Simulation summary

compound  space group  system  functional  remark  result  expt.
HInO$_2$  Pmn2$_1$  (1 0 0) slab, d$_{slab}$ = 9.8 Å  DFT-LDA  -  E$_{vac}$ − E$_{VBM}$ 6.80 eV  -
rock salt lead monotelluride  Fm-3m  neutral Te vacancy (V$_{Te}$), 32-atom supercell  r²SCAN  -  mean outward NN displacement Δr around the defect -0.148 Å; max. displacement of host atoms 0.536 Å  -
HfTiSi2C4  P3m1  -  GGA-PBE  -  electron band mass 0.59 m_0  -
Ti  -  (11-20) film, about 9 Å thick, with Ta for the outermost Ti  GGA-PBEsol  -  work function Φ 3.89 eV  -
2H-tungsten(IV) telluride  -  -  DFT-LDA  -  calculated band-gap energy 0.75 eV  WTe2 (1T' monolayer, Pmn21): band gap = 0.06 eV (monolayer, film, doped, ARPES)
nickel disilicide  Fm-3m  (1 1 1) slab, d$_{slab}$ = 18.9 Å  GGA-PBE  -  surface energy σ 1.02 J/m2  -
beta-trigermanium tetranitride  P6$_3$/m  (0001) slab, d$_{slab}$ = 7.7 Å  GGA-PBE  -  E$_{vac}$ − E$_{VBM}$ 5.97 eV  -
ordered W$_{0.5}$Mo$_{0.5}$Si$_2$  C2/m  (1 0 0) slab, d$_{slab}$ = 15.6 Å  DFT-LDA  -  surface energy σ 2.76 J/m2  -
Pb3Sn3S3Te2Se  Cm  -  GGA-PBEsol  -  ρ 7.081 g/cm³; mean distance to the closest neighbouring atom 2.899 Å; unit-cell parameter a 7.405 Å; b 12.82 Å; cell length c 7.392 Å; lattice angle β of the conventional cell 109.8 deg  -
D019 WCo3  P63/mmc  (0001) surface, 6.1 Å film  EAM (force field)  -  surface energy σ 1.95 J/m2  -
ordered Ge$_{0.5}$Si$_{2.5}$N$_4$  I-4  neutral H interstitial (H$_{i}$), 28-atom supercell  GFN1-xTB (tight binding)  doubtful  calculated widest band gap in the vicinity of the Fermi level 2.529 eV  -
α-gallium mononitride  -  (10-10) slab, d$_{slab}$ = 11.2 Å  GGA-PBEsol  -  calculated band-gap energy 1.51 eV  bulk GaN (wurtzite, P63mc): band gap = 3.44 eV (300 K)
magnesium monoxide  Fm-3m  (1 1 0) slab, d$_{slab}$ = 10.5 Å  PBEsol+D3(BJ)  -  EA 2.28 eV  MgO (rocksalt, Fm-3m): electron affinity = 0.85 eV (300 K)
SnPtSe$_4$  C2/c  -  optB88-vdW  -  ΔE$_f$ -0.39 eV atom⁻¹  -
AlBN$_2$  Cm  (0 1 0) slab, d$_{slab}$ = 6.8 Å  DFT-LDA  doubtful: it includes the strain energy of another functional's geometry  surface energy σ 1.98 J/m2  -
ZrO2  C2/m  (100) surface, 19.0 Å film  DFT-LDA  -  calculated band-gap energy 4.15 eV  ZrO2 (phase not stated): band gap = 5.8 eV (gate oxide)
TiMoN2  P-6m2  (11-20) surface, 7.2 Å film  GGA-PBE  -  work function Φ 4.01 eV  -
ordered BiI$_{0.75}$Br$_{0.25}$  Cm  -  MACE-MPA-0+D3(BJ) (machine-learned potential)  -  K$_0$ 16 GPa  -
Al$_7$P$_6$As  Cm  neutral P vacancy (V$_{P}$) (site 4 of 6), 42 atoms per supercell, pure elements as reference  GGA-PBEsol  doubtful  energy of formation 4.11 eV  -
ordered Ga$_{0.5}$Al$_{0.5}$N  Cm  neutral N vacancy (V$_{N}$) (site 3 of 6), 24 atoms per supercell, pure elements as reference  GGA-PBEsol  -  energy of formation 5.25 eV  -
Al2GaInSb4  Amm2, orthorhombic  Sn_{Ga} center, 1 of 4 replaced  r²SCAN  -  calculated widest band gap in the vicinity of the Fermi level 0.278 eV; calculated energy gap between occupied and unoccupied states 0.000 eV  -
GeCSi$_4$  C222$_1$  -  GGA-PBE  -  calculated band-gap energy 0.35 eV  -
Zr3CN2  P-3m1  -  PET-OMAD-S (machine-learned potential)  -  cell volume per atom 12.1 A^3/atom  -
Al2NP  P3m1  (11-20) surface, 5.2 Å film  revPBE  doubtful: it includes the strain energy of another functional's geometry  surface energy σ 0.57 J/m2  -